Calculated properties

formula & space group & case & theory & remark & result & measured \\
\hline
rhombohedral Ge$_{5}$SnN$_{8}$ & R-3m & - & DFT (r2SCAN) & - & energy of formation 0.03 eV per atom & - \\
hexagonal strontium telluride & P6$_{3}$/mmc & at 4.5 GPa & DD-r2SCANH & - & calculated band gap 2.91 eV & SrTe (Fm-3m) at ambient pressure: smallest direct gap 3.6 eV (optical spectroscopy) \\
tetragonal TaMo$_{3}$ & P4/mmm & - & DFT-LDA & - & density of states within about 0.2 eV of the Fermi level 0.507 states/eV per atom; mean Fermi velocity 6.862 10⁵ m/s & - \\
SiC & P-6m2 & +1% uniaxial strain along [11-20] & vdW-DF3-opt1 & - & volume 13.7 Å³ per atom & unstrained SiC (R3m): volume 10.33 Å³/atom (diffraction) \\
monoclinic Sn$_{2}$PbGeSe$_{8}$ & P2/m & +3% shear strain between [100] and [010] & hybrid DFT (HSE06) & - & calculated band gap 0.00 eV & - \\
cubic InLaPt$_{4}$ & F-43m & - & WC & - & density of states within about 0.2 eV of the Fermi level 0.476 states/eV per atom & - \\
orthorhombic Cd$_{5}$Hg$_{2}$S$_{6}$Se & Imm2 & +2% uniaxial strain along [100], other dimensions held & Stillinger-Weber (force field) & - & lowest optical phonon at the zone centre (negative if imaginary) 39.87 cm⁻¹ & - \\
tetragonal CsRbCd$_{2}$P$_{2}$ & P4mm & - & DFT (PBEsol) & doubtful & mean electronic relative permittivity 8.971; long-wavelength refractive index (mean over directions) 2.995 & - \\
tetragonal Hf$_{3}$Ru$_{2}$Ni & P4/mmm & - & DFT (PBEsol) & - & resistivity times mean free path, ρλ (in the basal plane) 12.07 10⁻¹⁶ Ω m²; resistivity times mean free path, ρλ (along c) 8.682 10⁻¹⁶ Ω m²; Poisson's ratio (Hill average) 0.322; longitudinal speed of sound in a polycrystal 4.673 km/s; transverse speed of sound in a polycrystal 2.396 km/s; elastic Debye temperature 315.7 K & - \\
rhombohedral Cd$_{3}$ZnSTe$_{3}$ & R3m & -1.5% biaxial strain in the (11-20) plane & PET-OMat-S+D3(BJ) (machine-learned potential) & - & lowest optical phonon at the zone centre (negative if imaginary) 19.30 cm⁻¹ & - \\
monoclinic CoWMo$_{6}$ & C2/m & - & DFT (PBEsol) & not the ground state & net moment 0.22 μB per atom & - \\
RuPdZnGa & Pmmm & - & BEEF-vdW & - & density of states within about 0.2 eV of the Fermi level 0.407 states/eV per atom; mean Fermi velocity 4.788 10⁵ m/s; Drude plasma energy (mean over directions) 4.803 eV; resistivity times mean free path, ρλ (mean over directions) 13.29 10⁻¹⁶ Ω m² & - \\